Bulk modulus: theory against experiment

D019 Ti3Al: calculated: r2SCAN 121 GPa; PBE 115 GPa; r²SCAN+rVV10 123 GPa; PBEsol 121.9 GPa | lab: 113 GPa
Lu (P63/mmc): calculated: HSE06 47.7 GPa; optB86b-vdW 50.2 GPa; PBEsol 50.46 GPa; LDA 55.4 GPa; vdW-DF3-opt2 50.3 GPa; RPBE 43 GPa; r2SCAN 47.9 GPa; optB88-vdW 50 GPa | lab: 47.4 GPa (298 K); 47.6 GPa (CRC handbook value); 48 GPa (polycrystal, 298 K)
ZrGeO4 (I41/a): calculated: HSE06 231 GPa; r2SCAN 228 GPa; r²SCAN, Reuss's bound at 300 K 217 GPa; PBEsol 223.6 GPa; PBE0 232 GPa; PET-OMAD-S (machine-learned potential) 217.7 GPa; PBE 202 GPa; LDA 240 GPa | lab: 238 GPa
SrN2 (I4/mmm): calculated: PET-OMAD-S (machine-learned potential) 78.01 GPa; r²SCAN+rVV10 78 GPa; r2SCAN 75 GPa; PBEsol 79.16 GPa; LDA 90 GPa | lab: 78 GPa (298 K, synchrotron powder XRD in a diamond-anvil cell)
monoclinic InSe: calculated: r²SCAN+D3(BJ) 28.8 GPa; optB88-vdW 26.49 GPa; PBE+D3(BJ) 33.37 GPa; r²SCAN+rVV10 31 GPa; LDA 33.99 GPa; rev-vdW-DF2 25.47 GPa; PET-OMat-S+D3(BJ) (machine-learned potential) 26.38 GPa; rVV10 28.51 GPa | lab: 44 GPa (equation-of-state fit)
YbCu2Si2 (I4/mmm): calculated: r2SCAN 111 GPa | lab: 168 GPa
FeWO4 (P2/c): calculated: r2SCAN 135 GPa | lab: 136 GPa (powder, high-pressure XRD to 20 GPa)
Er (P63/mmc): calculated: AM05 45.7 GPa; RPBE 41.3 GPa; LDA 47.8 GPa; PBEsol 46.2 GPa; revPBE+D3 45.4 GPa; PBE 44.4 GPa; r2SCAN 44.2 GPa; LAK 46.5 GPa | lab: 46.4 GPa (hexagonal, single crystal, 173 K, adiabatic, from single-crystal elastic constants, Voigt average); 41.1 GPa (298 K, isothermal); 44.4 GPa (hexagonal); 44.9 GPa (piston-cylinder compression)
pyrite-type SiN2: calculated: r²SCAN+rVV10 355 GPa; AFQMC on the volume (with the RPA's size correction) 356.4 GPa; PBEsol 339.4 GPa; PBE 321 GPa; PET-OMAD-S (machine-learned potential) 339.2 GPa; r2SCAN 351 GPa | lab: 354 GPa
NiBr2 (R-3m): calculated: rev-vdW-DF2 27.19 GPa; r²SCAN+U+rVV10 28.1 GPa; LDA 33.87 GPa | lab: 26.8 GPa
C40 CrSi2: calculated: PBE 196.4 GPa; MACE-MPA-0 (machine-learned potential) 205.7 GPa; r²SCAN+rVV10 222.5 GPa; r2SCAN 219.8 GPa; PET-OMAD-S (machine-learned potential) 201.4 GPa; PW91 184.6 GPa; PBEsol 211.2 GPa; PET-OMat-S (machine-learned potential) 197.9 GPa | lab: 172 GPa (single crystal)
zircon-type ErVO4: calculated: PBEsol 147 GPa; PBE0 146 GPa; SCAN 155 GPa; LDA 162 GPa; BLYP 126 GPa; HSE06+D3 156 GPa; RPA, on the r²SCAN structure 146 GPa; PBE 133 GPa | lab: 136 GPa (from Brillouin-scattering elastic constants); 134 GPa (single crystal, single-crystal XRD in helium)